Simulation summary

formula, space group, system, functional, remark, volume [Å³ per atom], experiment
C12F8N4S2, C2/m, -, r2SCAN+D3(BJ), -, 13, -
In3Al2Sb2As3, Imm2, +1% biaxial strain in the (010) plane, DFT-PBEsol, -, 29, -
V₂Sn₃S₁₀, C2/m, -, r2SCAN+D3(BJ), -, 21, -
InAl₄P₄Sb, R3m, +1% (0001) biaxial strain, r2SCAN-L, -, 23, -
Ta5CN4, R-3m, at 4.5 GPa, DFT-PBEsol, -, 10, -
Ag₂BiSbSe₄, Cmme, -, DFT-PBEsol, -, 23, -
diindium selenide, C2/m, -1.2% (100) biaxial strain, DFT-PBEsol, -, 26, -
rock-salt germanium(II) selenide, Fm3̄m, -, r2SCAN+rVV10, -, 22, GeSe (Pnma): volume = 22.91 Å³/atom (diffraction)
Y₂TaNbSn₂, P4̄m2, -, r2SCAN+SOC, -, 24, -
SnPb2STe2, C2/m, Immm order, DFT-r2SCAN, -, 31, -
CrCo₃, Pm3̄m, -, DFT (LDA), -, 10, -
Mo2W2S7Te, P3m1, -, rev-vdW-DF2, -, 19, -
HfZr₂S₆, P3̄1m, -, rev-vdW-DF2, -, 22, -
KNaPH, P3m1, -, DFT-PBEsol, -, 22, -
TaHf7N4, P3m1, +1.6% biaxial strain in the (0001) plane, PET-OMat-S (machine-learned potential), -, 16, -
In5Ga2As2Sb5, R3m, at 3 GPa, DFT-PBEsol, -, 29, -
LaY₃Co₂In₂, Cm, +2% (001) biaxial strain, PET-OMat-S (machine-learned potential), -, 25, -
MgCu2F8, I422, -, DFT-HSE06, -, 12, -
SrPtCl₆, R3̄m, -, PET-OMat-S+D3(BJ) (machine-learned potential), -, 26, -
Pb4MnSe4Te, I-4, -, DFT-PBEsol, -, 29, -
Sc₃TlC, Pm3̄m, -, DFT-r2SCAN, -, 19, -
TaNbNi2Si2, Pmn21, at 16 GPa, DFT-HSE06, -, 12, -
U₂Ru₃Al, P6₃/mmc, -, DFT-PBEsol, -, 16, -
WCoNi₂Si₅, Imm2, -, DFT-PBEsol, -, 13, -
MgHg4Zn2Se7, Imm2, -, DFT-PBEsol, -, 27, -
La4Ni4Ge2AsP, Imm2, +2.4% uniaxial strain along [010], DFT-r2SCAN, -, 21, -
MgZn₂, C2/c, +1.5% (001) biaxial strain, PET-OMAD-S (machine-learned potential), -, 16, unstrained MgZn2 (P63/mmc): volume = 16.23 Å³/atom (diffraction)
In₂CS, P4̄m2, -, PET-OMat-S (machine-learned potential), -, 21, -
HfVPd10, C2/m, -, BEEF-vdW, doubtful, 16, -
Ba₂PtNiS₆, Fm3̄m, under 1 GPa, DFT-PBEsol, -, 20, -
Rh7Ag, Fm-3m, -2.4% biaxial strain in the (001) plane, GFN1-xTB (tight binding), -, 14, -
Ru₃Ni₃Ge₂Si₂, Cm, -, DFT-r2SCAN, -, 14, -